First-principles data

MgScGaC2 (P-4m2) / DFT-LDA / E_f 0.52 eV per atom
ordered GaSe0.625S0.375 (P3m1) / r2SCAN+D3(BJ)-ATM (remark: doubtful: it includes the strain energy of another functional's geometry) / E_f -0.72 eV per atom
CuP2 (P2_1/c), +1% biaxial strain parallel to (010) / GGA-PBE / theoretical band-gap energy 0.79 eV; vs experiment: unstrained CuP2 (P21/c): band gap 1.55 eV (optical absorption edge at room temperature)
HfTaTiVSi8 (Cm) / GGA-PBEsol / electronic density of states near the Fermi level (within about 0.4 eV) 0.452 states/eV per atom
SnSSe (P3m1), -1.2% biaxial strain parallel to (0001) / CHGNet 0.3.0+D3(BJ) (machine-learned potential) / total energy per atom referenced to zero strain 1.421 meV/atom / average in-plane stress (tensile positive) -0.842 GPa
CaZrO3 (P3m1) / rigid-ion Morse (force field) (remark: without LO-TO splitting) / highest-frequency Γ mode without LO–TO splitting 757 1/cm
Al3AsSb2 (P-4m2), +2.25% uniaxial strain along [001] / HSE06@PBE / theoretical band-gap energy 1.34 eV
Ti3Se2O4 (C2) / DFT-LDA / hole effective mass (harmonic mean over directions) 1.470 m0